Computed values

cubic AgAu₂In [F4̄3m, #216], at the lattice parameters of AgCu₂In | DFT (PBEsol) | mean distance to the nearest neighbour 2.699 Å | mean distance from the Au site to its 8 nearest neighbours 2.699 Å
wurtzite MgS | PW91 | volume 23.0 Å³ per atom [experiment: MgS (Fm-3m): volume 17.61 Å³/atom (diffraction)]
monoclinic AlBNAs [Cm, #8], at the lattice parameters of AlBNP | rev-vdW-DF2 | density of states within about 0.2 eV of the Fermi level 0.122 states/eV per atom
rhombohedral Li₂Mn₃GaO₈ [R3̄m, #166], under +2.25% shear between [112̄0] and [0001] | r2SCAN meta-GGA | computed band gap 0.00 eV
L12 MnPd3 [Pm-3m] | r2SCAN meta-GGA | net moment 1.22 μB per atom
hexagonal Co₅Cu₃ [P6̄m2, #187], (0001)-plane biaxial strain: +2.4% | EAM (force field) | energy relative to the unstrained cell 11.58 meV/atom | mean in-plane stress, positive in tension 6.250 GPa
rhombohedral AgFeC₂O₆ [R3̄, #148], -3% [0001] uniaxial strain, lateral dimensions fixed | DFT (PBE) (remark: not the ground state) | largest spin moment on one atom 3.793 μB | energy relative to the unstrained cell 2.227 meV/atom | uniaxial stress, positive in tension -2.195 GPa
CuPt-ordered InP₀.₅As₀.₅ | PET-OMAD-S+D3(BJ) (machine-learned potential) | volume 26.0 Å³ per atom